First-principles data

r2SCAN+rVV10 gives the (102) surface of AgCuIn2Te4 (space group I-42m) a surface energy of 0.4 J m⁻².
DFT-HSE06 gives strontium orthoborate (space group R-3c) a magnetization M of 0.0 Bohr magnetons per atom.
DFT-r2SCAN gives the (121) surface of orthorhombic neodymium gallate (atoms: as cut, against: InP) (remark: 4f levels left out) an IE (semilocal DFT) of 8.11 eV, a χ (semilocal DFT) of 3.59 eV, a ΔE_c relative to InP without a hybrid functional of 0.75 eV, an E_v(InP) − E_v at the semilocal DFT level of 2.74 eV and a lowest charge injection barrier from InP with no hybrid-functional correction of 0.75 eV.
r2SCAN+rVV10 gives interstitial Ag in Li3Cd28VSe32 (space group R3) an E_bind (single Ag interstitial) of 0.02 eV, a V(host + one Ag atom) − V(host) of 5.6 Å3 and a change in total magnetization of the cell upon insertion of one Ag atom of 1 μ_B.
r2SCAN+rVV10 predicts that the (001) surface of AgCuSnTe3 (space group P21/m) has a work function φ of 4.6 eV.
r2SCAN+rVV10 predicts that the (110) surface of Al7 As5 S3 (space group Pmc2₁) has a surface energy of 0.8 J m⁻².
DFT-r2SCAN gives NaBa3CaSiS4 (space group I-4) a formation energy of -1.9 eV per atom.
r2SCAN+rVV10 predicts that Zr4P2Te3 (space group P-3m1) has a compression modulus of 55 GPa.
r2SCAN+rVV10 gives Ba2 Bi1 In1 S5 (space group Cmc2₁) a cell volume per atom of 27 Å^3/atom. As measured, it has a volume of 27.36 Å³/atom (293 K, diffraction).
DFT-r2SCAN predicts that the (001) surface of As1 Br1 La4 Sc4 Se10 (space group P1) has a surface energy of 0.6 J m⁻².
DFT-r2SCAN predicts that the (0001) surface of Cu3Be8Zn (space group R3m) (slab: large) has a meta-GGA (r2SCAN) adsorption energy for *Cl of -1.92 eV, an OH adsorption energy using the regularized-restored SCAN (r²SCAN) functional of -2.22 eV and a r2SCAN adsorption energy of Cl relative to that of OH of 0.30 eV.
DFT-r2SCAN gives Gd2 O10 Th2 U1 (space group R-3m) a maximum local magnetic moment of 6.85 μ_B, a magnetization of 0.00 T and a ferromagnetic stabilization energy relative to the lowest competing magnetic order of -1 meV per magnetic atom.